{"compound": "wurtzite carborundum", "system": "-1% uniaxial strain along [1-100]", "measured": "unstrained SiC (4H, P63mc): static permittivity 9.7 (300 K)", "method": "PBE", "static dielectric constant": 10.5}
{"compound": "Cd2SrSb2", "space_group": "P-3m1", "method": "SevenNet-0 (machine-learned potential)", "formation energy from the elements [eV per atom]": -0.52}
{"compound": "TiZrBa2O6", "space_group": "P4/mmm", "system": "+0.5% uniaxial strain along [001]", "method": "PBEsol", "average transverse strain [%]": -0.113}
{"compound": "Sc3YN", "space_group": "Pm-3m", "method": "PBEsol", "bulk elastic modulus [GPa]": 82}
{"compound": "AlN", "space_group": "Fm-3m", "system": "-3% biaxial strain in the (110) plane", "measured": "unstrained AlN (P63mc): band gap 6.02 eV", "method": "GW (G0W0 from PBE)", "calculated E_gap [eV]": 5.57}
{"compound": "Ni7Pd", "space_group": "Pmmm", "method": "SevenNet-0 (machine-learned potential)", "formation energy from the elements [eV per atom]": 0.04}
{"compound": "Ga2NiLa", "space_group": "Cmmm", "method": "r2SCAN", "maximum distance from La to its first-shell neighbors [Å]": 3.379}
{"compound": "Ni3Mn3Ge2", "space_group": "R-3m", "method": "PBEsol", "mean density of states in a window of roughly ±0.2 eV centred on E_F [states/eV per atom]": 1.028, "spin polarization P close to the Fermi level [%]": 15.83, "maximum local spin moment [Bohr magnetons]": 1.960}
{"compound": "Ta2ScLuO8", "space_group": "P2", "system": "-2% uniaxial strain along [001]", "method": "PBEsol", "a [Å]": 4.933, "b [Å]": 5.696, "cell length c [Å]": 5.043, "mass density [g/cm3]": 8.324, "average nearest-neighbor distance [Å]": 1.956, "shortest O–neighbor distance in the first coordination shell [Å]": 1.891}
{"compound": "Li3PS4", "space_group": "Pmn21", "method": "r2SCAN", "m_e* [m_0]": 0.85}
{"compound": "sodium monosulfide (Na2S)", "space_group": "P6_3/mmc", "measured": "Na2S (Fm-3m): volume 23.39 Å³/atom (diffraction)", "method": "CHGNet 0.3.0 (machine-learned potential)", "volume per atom [A^3/atom]": 20.5}
{"compound": "VNb", "space_group": "Cmmm", "system": "+2.4% biaxial strain in the (010) plane, other dimensions held", "method": "LAK", "mean density of states in a window of roughly ±0.2 eV centred on E_F [states/eV per atom]": 1.680, "average Fermi velocity [10⁵ m/s]": 3.709, "strain energy [meV atom⁻¹]": 19.55, "average in-plane normal stress (+ tensile, − compressive) [GPa]": 7.665}
{"compound": "NiWO4", "space_group": "P2/c", "system": "-2% biaxial strain in the (100) plane", "measured": "NiWO4 (P2/c): ordered moment 2.25 μB (for Ni, by neutron diffraction, on a single crystal)", "method": "PBE", "maximum local spin moment [Bohr magnetons]": 1.542}
{"compound": "SnGe", "space_group": "I-4m2", "method": "GFN1-xTB (tight binding)", "volume per atom [A^3/atom]": 20.0}
{"compound": "CSi3", "space_group": "P-4m2", "method": "AM05", "mean density of states in a window of roughly ±0.2 eV centred on E_F [states/eV per atom]": 0.141}
{"compound": "TaSiC2", "space_group": "P3m1", "system": "+2.25% biaxial strain in the (0001) plane", "method": "PBE", "perpendicular strain ε_⊥ along the (0001) normal [%]": -1.332}